First-principles data

We ran HSE06 on La6IrO12 (#148) and found that its theoretical direct gap E_g^dir is 2.29 eV. When NdCd3P3 (#194) is calculated with r2SCAN (remark: 4f moments left out), the net magnetic moment μ is 0.00 μ_B/atom. When TaIrSi (#62) is calculated with a learned potential, Reuss's bound at 300 K, on a structure that the potential relaxed and DFT didn't, the Reuss-averaged bulk modulus B_R at room temperature (ML potential) is 265.2 GPa. When Zr6PbTe (221) (#200) is calculated with r2SCAN+rVV10, the γ_surf is 1.53 J/m². When Ta5BiO (#123) is calculated with r2SCAN+rVV10, the modulus of rigidity is 44 GPa and the Young's modulus (Y) is 120 GPa. We ran r2SCAN on CaHg3Ti4O12 (#204) and found that its mean atomic volume is 11.3 A^3/atom. We ran r2SCAN+rVV10 on ZrTiO4 (#7) and found that its incompressibility is 212 GPa. Experimentally, ZrTiO4 (columbite-type (alpha-PbO2), disordered cations, Pbcn) has a bulk modulus of 144 GPa (ceramic, 300 K, high-pressure x-ray diffraction). We ran HSE06 on Sr6YAl(BO3)6 (#148) (carriers: electrons) and found that its m_e* (HSE06, lightest direction) is 0.52 m0, its effective mass m* of electrons along the axis of largest mass from the HSE06 hybrid functional is 0.52 m0, its electron density-of-states effective mass (HSE06) is 0.51 m0, its assured electron density-of-states effective mass (HSE06) is 0.51 m0, its HSE06 Fermi surface complexity factor for electrons is 1 and its assured electron complexity factor (HSE06) is 1. When K4CaP14 (#1) is calculated with r2SCAN, the calculated density is 1.85 g/cm3 and the cohesive energy (E_coh) is 3.27 eV atom⁻¹. We ran r2SCAN on Ti5VC4 (#12) and found that its net magnetic moment μ is 0.00 μ_B/atom. We ran r2SCAN on LaCuZnP2 (#156) and found that its enthalpy of formation is -0.91 eV atom⁻¹. We ran r2SCAN on Cu7Zn2Al (Amm2) and found that its mean atomic volume is 12.0 A^3/atom.